Ba₂LaTaO₆ (R3̄)
functional: SevenNet-l3i5 (machine-learned potential)
formation energy per atom: -3.1 eV/atom

InAl2P3 (P3m1), on the lattice of InAl2As3
functional: GGA-PBE
calculated VBM–CBM gap: 1.0 eV

CoNi₂GeSi₂ (Pm), -1.5% biaxial strain parallel to (001)
functional: GGA-PBEsol
volume: 12 Å^3/atom

hexagonal gallium monosulfide, -2.25% biaxial strain parallel to (0001)
functional: PBE+D3(BJ)
ε⊥ (normal to the (0001) plane): 1.041 %

In₂SeS (Pmn2₁), +1.6% biaxial strain parallel to (001)
functional: r²SCAN
longest Se bond length in the first coordination shell: 2.676 Å
ε⊥ (normal to the (001) plane): -0.479 %

CaPd₅ (P6/mmm), lattice fixed to that of SrPd₅
functional: PET-OMAD-S (machine-learned potential)
frequency of the lowest Γ-point optical mode (negative values denote imaginary frequencies): 57.05 cm-1

yttrium trichloride (P6₃/m)
functional: GW (G₀W₀@PBE)
calculated lowest direct band-gap energy E_dir: 6.119 eV

PtSe2, sheet, -2% biaxial strain in its plane
functional: GFN1-xTB (tight binding)
frequency of the lowest Γ-point optical mode (negative values denote imaginary frequencies): 144.2 cm-1

Ge₃Si (P4̄m2), -1% biaxial strain parallel to (100)
functional: GGA-PBEsol
unit-cell edge length c: 5.553 Å
crystallographic density Dx: 4.674 g/cm³
mean nearest-neighbour (NN) spacing: 2.409 Å
minimum first-shell distance around Si: 2.397 Å
longest Si bond length in the first coordination shell: 2.409 Å
ε⊥ (normal to the (100) plane): 0.512 %

V₂SSe₃ (P3m1)
functional: GGA-PBEsol
magnetization M: 0.3 μ_B/atom

Pb₂ZrSnO₆ (Cm)
functional: SevenNet-0 (machine-learned potential)
frequency of the lowest Γ-point optical mode (negative values denote imaginary frequencies): -67.86 cm-1

PtGe4Se2Te3 (Cm)
functional: GGA-PBEsol
crystallographic density Dx: 7.530 g/cm³
mean nearest-neighbour (NN) spacing: 2.751 Å
lattice constant a: 6.947 Å
unit-cell parameter b: 4.025 Å
unit-cell edge length c: 16.35 Å
lattice parameter β (conventional cell): 98.16 deg

MgCoO₂ (Pmc2₁)
functional: GGA-PBEsol
longest O bond length in the first coordination shell: 1.985 Å

GeSc2Se2Te2 (I-4m2), -1.2% biaxial strain in the (001) plane
functional: r²SCAN
volume: 26 Å^3/atom

LaLuAl₂O₆ (I4̄2m)
functional: HSE06@PBE
calculated VBM–CBM gap: 5.6 eV

B2 NiMn
functional: GGA-PBE
volume: 13 Å^3/atom
measured: volume 13.23 Å³/atom (diffraction)

Ta₂NbN₃ (P6̄2m)
functional: r²SCAN
DOS near EF (about ±0.2 eV): 0.106 states/eV per atom

LuInGa₂O₆ (P3̄m1)
functional: GGA-PBEsol
remark: doubtful
hole eff. mass (directional harmonic avg.): 1.991 m_0

tungsten triselenide (P4/nmm)
functional: GGA-PBE
volume: 35 Å^3/atom

Os₂Fe₃C (P4₁2₁2)
functional: GGA-PBE
formation energy per atom: 0.2 eV/atom

vanadium(IV) carbide (Fm3̄m), lattice fixed to that of TiC
functional: GGA-PBEsol
mean nearest-neighbour (NN) spacing: 2.147 Å
mean distance d_avg of the 6 nearest atoms from the V site: 2.147 Å

GeSi₁₄C (P3m1)
functional: PET-OMat-S (machine-learned potential)
second-order elastic constant C44: 50.43 GPa
Hill-averaged Poisson ratio: 0.233
empirically estimated Vickers hardness: 8.626 GPa
longitudinal sound velocity vl (polycrystalline): 7.994 km s⁻¹
polycrystalline transverse sound velocity: 4.719 km s⁻¹
θD from elastic constants: 580.0 K

D022 hafnium trialuminide (I4/mmm)
functional: GGA-PBE
crystallographic density Dx: 6.209 g/cm³
mean nearest-neighbour (NN) spacing: 2.792 Å
lattice constant a: 3.948 Å
unit-cell edge length c: 8.903 Å
mean distance d_avg of the 12 nearest atoms from the Hf site: 2.914 Å
measured: a = 3.893, c = 8.925 Å (D022)

AgCu₆In₅ (P3m1)
functional: MACE-MPA-0 (machine-learned potential)
GH: 5.07 GPa
E_VRH: 14.81 GPa
second-order elastic constant C11: 67.31 GPa
second-order elastic constant C12: 57.66 GPa
second-order elastic constant C13: 55.97 GPa
second-order elastic constant C33: 86.18 GPa